Simulation summary

S6Sb3V in Pmn21
functional: r2SCAN+rVV10
theoretical bandgap: 0.18 eV

Al4CuRh3 in P4/mmm
functional: r2SCAN
magnetization M: 0.00 μB/atom

AlCaCo2Si2 in Amm2
functional: derived from the RPA on the volume (on r2SCAN's orbitals)
density (RPA): 4.38 g/cm^3

As4Be3Mn2N4Ni8Si3Th4 in I4/mmm
functional: r2SCAN
density: 8.03 g/cm^3
energy relative to competing phases: 116 meV per atom
E_coh: 5.35 eV atom⁻¹
DOS at E_F: 0.27 per eV per atom

Rh2S6SiZn in R-3m
functional: r2SCAN+rVV10
formation enthalpy: -0.56 eV atom⁻¹

CoTcO3 in R32
functional: r2SCAN
theoretical minimum direct energy gap: 1.12 eV

MoO4Sn2 in P4/nmm
functional: r2SCAN+rVV10
density: 6.24 g/cm^3
energy relative to competing phases: 276 meV per atom
E_coh: 4.96 eV atom⁻¹
DOS at E_F: 0.19 per eV per atom

Cr4Se12Zr3 in P3
functional: r2SCAN+rVV10
formation enthalpy: -1.16 eV atom⁻¹

Cs23Ba3GdNi4F48 in P1
functional: r2SCAN+U
formation enthalpy: -2.86 eV atom⁻¹

rock-salt BaS in Fm-3m
functional: r2SCAN+rVV10
magnetization M: 0.00 μB/atom

hexagonal tungsten carbide
functional: the RPA on the bulk modulus (on r2SCAN's orbitals)
B_RPA: 404 GPa
measured: bulk modulus 397 GPa (powder, synchrotron XRD in a diamond anvil cell)

ScCrO3 in Pnma
functional: r2SCAN
incompressibility: 219 GPa

LiFe2Al in I4/mmm
functional: r2SCAN
shear modulus G: 40 GPa
Young's modulus: 106 GPa

La2O4Si in P-1
functional: r2SCAN
theoretical minimum direct energy gap: 1.23 eV

La2Rh3Ge in R-3m
functional: PBEsol
formation enthalpy: -0.84 eV atom⁻¹

SrSn2Se5 in Pna21
functional: r2SCAN+rVV10
volume per atom: 28.1 A^3/atom